Computed values

Ga13B11 (P1) was studied in the learned potential PET-MAD, at its own relaxed structure and not DFT's, where its mean atomic volume of the MLFF-optimized structure equals 13.99 Å3/atom, its E_f (MLIP energies, MLIP-relaxed geometries) equals 0.187 eV/atom and its machine-learned force field energy above the hull of competing phases at MLFF-optimised geometries equals 187 meV/atom.
Within the learned potential PET-MAD, at its own relaxed structure and not DFT's, SrY2Se4 (P2/m) is found to have a mean atomic volume of the MLFF-optimized structure of 30.35 Å3/atom, an E_f (MLIP energies, MLIP-relaxed geometries) of -2.256 eV/atom and a machine-learned force field energy above the hull of competing phases at MLFF-optimised geometries of 33 meV/atom.
Mg7Ni3Sb2 (R-3m) was studied in the learned potential PET-OMATPES, at its own relaxed structure and not DFT's, where its mean atomic volume of the MLFF-optimized structure equals 19.54 Å3/atom, its E_f (MLIP energies, MLIP-relaxed geometries) equals -0.137 eV/atom and its machine-learned force field energy above the hull of competing phases at MLFF-optimised geometries equals 154 meV/atom.
SrIn2GeO6 (R3) was studied in the learned potential PET-MAD, at its own relaxed structure and not DFT's, where its mean atomic volume of the MLFF-optimized structure equals 12.26 Å3/atom, its E_f (MLIP energies, MLIP-relaxed geometries) equals -2.090 eV/atom and its machine-learned force field energy above the hull of competing phases at MLFF-optimised geometries equals 122 meV/atom.
rhombohedral Sb (R-3m) was studied in the learned potential PET-MAD, at its own relaxed structure and not DFT's, where its mean atomic volume of the MLFF-optimized structure equals 30.28 Å3/atom, its E_f (MLIP energies, MLIP-relaxed geometries) equals 0.219 eV/atom and its machine-learned force field energy above the hull of competing phases at MLFF-optimised geometries equals 219 meV/atom. Experiment gives it a volume of 30.20 Å³/atom (diffraction). Experiment gives Sb (amorphous, IV, explosive) a formation enthalpy of 2.54 kcal/mol (298 K, relative to crystalline Sb III).
Within the learned potential PET-MAD, at its own relaxed structure and not DFT's, AlHfBO5 (C2/c) is found to have a mean atomic volume of the MLFF-optimized structure of 9.57 Å3/atom, an E_f (MLIP energies, MLIP-relaxed geometries) of -3.222 eV/atom and a machine-learned force field energy above the hull of competing phases at MLFF-optimised geometries of 64 meV/atom.
Within the learned potential PET-MAD, at its own relaxed structure and not DFT's, ScC (Immm) is found to have a mean atomic volume of the MLFF-optimized structure of 13.01 Å3/atom, an E_f (MLIP energies, MLIP-relaxed geometries) of -0.614 eV/atom and a machine-learned force field energy above the hull of competing phases at MLFF-optimised geometries of 25 meV/atom.
Within the learned potential PET-OMATPES, at its own relaxed structure and not DFT's, CrF3 (R-3) is found to have a mean atomic volume of the MLFF-optimized structure of 12.66 Å3/atom, an E_f (MLIP energies, MLIP-relaxed geometries) of -3.037 eV/atom and a machine-learned force field energy above the hull of competing phases at MLFF-optimised geometries of 98 meV/atom. Measurements on CrF3 (hexagonal, R-3c) find a formation enthalpy of -1159 kJ/mol, or -3.0031 eV/atom (298 K).
Within the learned potential PET-MAD, at its own relaxed structure and not DFT's, Zn3TiO5 (Pmma) is found to have a mean atomic volume of the MLFF-optimized structure of 11.01 Å3/atom, an E_f (MLIP energies, MLIP-relaxed geometries) of -2.199 eV/atom and a machine-learned force field energy above the hull of competing phases at MLFF-optimised geometries of 31 meV/atom.
LaVF7 (P2_1/c) was studied in the learned potential PET-OMat, at its own relaxed structure and not DFT's, where its mean atomic volume of the MLFF-optimized structure equals 17.22 Å3/atom.
RhVS3 (P6_3/m) was studied in the learned potential PET-OMATPES, at its own relaxed structure and not DFT's, where its mean atomic volume of the MLFF-optimized structure equals 17.36 Å3/atom, its E_f (MLIP energies, MLIP-relaxed geometries) equals -0.797 eV/atom and its machine-learned force field energy above the hull of competing phases at MLFF-optimised geometries equals 103 meV/atom.
Within the learned potential PET-MAD, at its own relaxed structure and not DFT's, CuSnP (Pnma) is found to have a mean atomic volume of the MLFF-optimized structure of 19.80 Å3/atom, an E_f (MLIP energies, MLIP-relaxed geometries) of -0.018 eV/atom and a machine-learned force field energy above the hull of competing phases at MLFF-optimised geometries of 73 meV/atom.
Within the learned potential PET-OMATPES, at its own relaxed structure and not DFT's, Cu2Ni2O5 (I-4m2) is found to have a mean atomic volume of the MLFF-optimized structure of 9.80 Å3/atom, an E_f (MLIP energies, MLIP-relaxed geometries) of -0.852 eV/atom and a machine-learned force field energy above the hull of competing phases at MLFF-optimised geometries of 93 meV/atom.
Within the learned potential PET-OMATPES, at its own relaxed structure and not DFT's, ordered MnSn0.5Si0.5O3 (Pnma) is found to have a mean atomic volume of the MLFF-optimized structure of 12.19 Å3/atom, an E_f (MLIP energies, MLIP-relaxed geometries) of -2.148 eV/atom and a machine-learned force field energy above the hull of competing phases at MLFF-optimised geometries of 115 meV/atom.
Within the learned potential PET-MAD, at its own relaxed structure and not DFT's, SrY2ZnO5 (P2_1/c) is found to have a mean atomic volume of the MLFF-optimized structure of 14.53 Å3/atom, an E_f (MLIP energies, MLIP-relaxed geometries) of -3.114 eV/atom and a machine-learned force field energy above the hull of competing phases at MLFF-optimised geometries of 95 meV/atom.
Within the learned potential PET-MAD, at its own relaxed structure and not DFT's, WCu3As4 (P-43m) is found to have a mean atomic volume of the MLFF-optimized structure of 21.02 Å3/atom, an E_f (MLIP energies, MLIP-relaxed geometries) of 0.117 eV/atom and a machine-learned force field energy above the hull of competing phases at MLFF-optimised geometries of 147 meV/atom.
Within the learned potential PET-MAD, at its own relaxed structure and not DFT's, La3TiO6 (P-1) is found to have a mean atomic volume of the MLFF-optimized structure of 14.21 Å3/atom, an E_f (MLIP energies, MLIP-relaxed geometries) of -3.562 eV/atom and a machine-learned force field energy above the hull of competing phases at MLFF-optimised geometries of 42 meV/atom.
SiCO4 (I-4) was studied in the learned potential PET-MAD, at its own relaxed structure and not DFT's, where its mean atomic volume of the MLFF-optimized structure equals 10.32 Å3/atom, its E_f (MLIP energies, MLIP-relaxed geometries) equals -1.951 eV/atom and its machine-learned force field energy above the hull of competing phases at MLFF-optimised geometries equals 242 meV/atom.
Sr2MgSO6 (P1) was studied in the learned potential PET-MAD, at its own relaxed structure and not DFT's, where its mean atomic volume of the MLFF-optimized structure equals 15.19 Å3/atom, its E_f (MLIP energies, MLIP-relaxed geometries) equals -2.518 eV/atom and its machine-learned force field energy above the hull of competing phases at MLFF-optimised geometries equals 137 meV/atom.
Within the learned potential PET-MAD, at its own relaxed structure and not DFT's, IrZn4 (P21/m) is found to have a mean atomic volume of the MLFF-optimized structure of 13.77 Å3/atom, an E_f (MLIP energies, MLIP-relaxed geometries) of -0.239 eV/atom and a machine-learned force field energy above the hull of competing phases at MLFF-optimised geometries of 39 meV/atom.
Within the learned potential PET-MAD, at its own relaxed structure and not DFT's, Ca2RuIn (P-42m) is found to have a mean atomic volume of the MLFF-optimized structure of 27.47 Å3/atom, an E_f (MLIP energies, MLIP-relaxed geometries) of -0.074 eV/atom and a machine-learned force field energy above the hull of competing phases at MLFF-optimised geometries of 284 meV/atom.
Within the learned potential PET-MAD, at its own relaxed structure and not DFT's, AgLaSb2O5 (P2/c) is found to have a mean atomic volume of the MLFF-optimized structure of 15.47 Å3/atom, an E_f (MLIP energies, MLIP-relaxed geometries) of -1.865 eV/atom and a machine-learned force field energy above the hull of competing phases at MLFF-optimised geometries of 123 meV/atom.
Within the learned potential PET-MAD, at its own relaxed structure and not DFT's, HfGeAs2 (P21/m) is found to have a mean atomic volume of the MLFF-optimized structure of 19.81 Å3/atom, an E_f (MLIP energies, MLIP-relaxed geometries) of -0.515 eV/atom and a machine-learned force field energy above the hull of competing phases at MLFF-optimised geometries of 97 meV/atom.
Within the learned potential PET-MAD, at its own relaxed structure and not DFT's, MoAl (P-3m1) is found to have a mean atomic volume of the MLFF-optimized structure of 15.09 Å3/atom, an E_f (MLIP energies, MLIP-relaxed geometries) of -0.077 eV/atom and a machine-learned force field energy above the hull of competing phases at MLFF-optimised geometries of 234 meV/atom.
LaCo2F7 (P4_12_12) was studied in the learned potential PET-OMATPES, at its own relaxed structure and not DFT's, where its mean atomic volume of the MLFF-optimized structure equals 13.62 Å3/atom, its E_f (MLIP energies, MLIP-relaxed geometries) equals -2.960 eV/atom and its machine-learned force field energy above the hull of competing phases at MLFF-optimised geometries equals 203 meV/atom.
Y2MoO6 (P-42_1m) was studied in the learned potential PET-MAD, at its own relaxed structure and not DFT's, where its mean atomic volume of the MLFF-optimized structure equals 13.14 Å3/atom, its E_f (MLIP energies, MLIP-relaxed geometries) equals -3.193 eV/atom and its machine-learned force field energy above the hull of competing phases at MLFF-optimised geometries equals 27 meV/atom. Experimentally, Y2MoO6 (C2/c) has a volume of 12.70 Å³/atom (diffraction).
Within the learned potential PET-MAD, at its own relaxed structure and not DFT's, LaMg2GaO5 (P-1) is found to have a mean atomic volume of the MLFF-optimized structure of 12.05 Å3/atom, an E_f (MLIP energies, MLIP-relaxed geometries) of -2.851 eV/atom and a machine-learned force field energy above the hull of competing phases at MLFF-optimised geometries of 126 meV/atom.
Within the learned potential PET-MAD, at its own relaxed structure and not DFT's, Sc4In4O7 (R-3m) is found to have a mean atomic volume of the MLFF-optimized structure of 15.91 Å3/atom, an E_f (MLIP energies, MLIP-relaxed geometries) of -2.627 eV/atom and a machine-learned force field energy above the hull of competing phases at MLFF-optimised geometries of 164 meV/atom.
Nb3Cr2In (P-1) was studied in the learned potential PET-OMATPES, at its own relaxed structure and not DFT's, where its mean atomic volume of the MLFF-optimized structure equals 16.63 Å3/atom, its E_f (MLIP energies, MLIP-relaxed geometries) equals 0.038 eV/atom and its machine-learned force field energy above the hull of competing phases at MLFF-optimised geometries equals 82 meV/atom.
CoSc2VN4 (P2/c) was studied in the learned potential PET-OMATPES, at its own relaxed structure and not DFT's, where its mean atomic volume of the MLFF-optimized structure equals 9.80 Å3/atom, its E_f (MLIP energies, MLIP-relaxed geometries) equals -1.254 eV/atom and its machine-learned force field energy above the hull of competing phases at MLFF-optimised geometries equals 157 meV/atom.
BeP2 (I4_1/amd) was studied in the learned potential PET-MAD, at its own relaxed structure and not DFT's, where its mean atomic volume of the MLFF-optimized structure equals 15.94 Å3/atom, its E_f (MLIP energies, MLIP-relaxed geometries) equals -0.341 eV/atom and its machine-learned force field energy above the hull of competing phases at MLFF-optimised geometries equals 59 meV/atom.
Within the learned potential PET-MAD, at its own relaxed structure and not DFT's, BaZnSb2O5 (P-4) is found to have a mean atomic volume of the MLFF-optimized structure of 18.42 Å3/atom, an E_f (MLIP energies, MLIP-relaxed geometries) of -1.773 eV/atom and a machine-learned force field energy above the hull of competing phases at MLFF-optimised geometries of 132 meV/atom.